{"compound": "4H-silicon carbide", "system": "initial symmetry P63mc", "method": "LDA", "volume [Å³/atom]": 10.1, "expt.": "SiC (R3m): volume = 10.36 Å³/atom (diffraction)"}
{"compound": "In₂Ga₂TeS₅", "space_group": "Cm", "method": "r2SCAN+rVV10", "volume [Å³/atom]": 24.1}